Simulation summary

AgFeMo2O8 (space group C2/c) was studied in r2SCAN+U, where its net magnetic moment equals 0.00 μB per atom.
Ac4Al3CrO12 (space group P4/mmm) was studied in DFT (r2SCAN), where its density equals 8.76 g/cm³.
NaLaTi2O6 (space group Cmcm) was studied in DFT (r2SCAN), where its bulk modulus equals 184 GPa.
Within r2SCAN+rVV10, orthorhombic Ru2Si3 is found to have a volume of 13.7 Å³ per atom. When Ru2Si3 (Pbcn) is measured, the volume is 13.45 Å³/atom (diffraction).
Within DFT (r2SCAN), Li11Ti24N36 (space group Pmmm) is found to have a bulk modulus of 215 GPa.
Within r2SCAN+U+rVV10, CuGa3O5 (space group C2/m) is found to have a volume of 10.7 Å³ per atom.
Within r2SCAN+rVV10, a neutral Ca vacancy in CaZn2As2 (space group P-3m1) is found to have a change of the net moment by a vacancy of 0.00 μB.
rhombohedral InSe was studied in HSE06 with spin-orbit coupling, where its excess of the least direct gap over the band gap by HSE06 with spin-orbit coupling equals 0.00 eV and its narrowing of HSE06's band gap by spin-orbit coupling equals 0.03 eV.
Within r2SCAN+rVV10, without spin-orbit coupling, over all directions, SiS2 (space group C2/c) is found to have a mean electron effective mass of 0.78 electron masses.
Within DFT (r2SCAN), KNbO2 (space group P-6m2) is found to have a volume of 12.6 Å³ per atom.
Within DFT (r2SCAN), TlHgGe2O7 (space group Imma) is found to have a density of 8.90 g/cm³, an energy above competing phases of 92 meV/atom, a cohesive energy of 3.87 eV/atom and a states at Fermi level of 0.32 per eV per atom.
V3Se3S (space group P21/m) was studied in DFT (r2SCAN), where its formation energy equals -1.05 eV per atom.
Within DFT (r2SCAN), Ca3Zn2Ta2SiO12(100) (space group I41/acd) is found to have a surface energy of 1.39 J/m².
Ba3PO2N2H(110) (space group P21/c) was studied in DFT (r2SCAN) (remark: about 0.7 eV less on a face of like energy), where its semilocal electron affinity equals -0.28 eV and its semilocal ionisation energy equals 2.63 eV.
CrB6O12 (space group R-3) was studied in r2SCAN+rVV10, where its formation energy equals -2.21 eV per atom.
Within r2SCAN+rVV10, TiSiS (space group P4/nmm) is found to have a mean surface energy of the equilibrium shape of 1.04 J/m², a share of the equilibrium shape on its main form of face of 49 %, a flatness of the equilibrium shape of 2.29, an elongation of the equilibrium shape of 1, a sphericity of the equilibrium shape of 0.81 and a formation energy of a 5 nm particle of -0.967 eV per atom.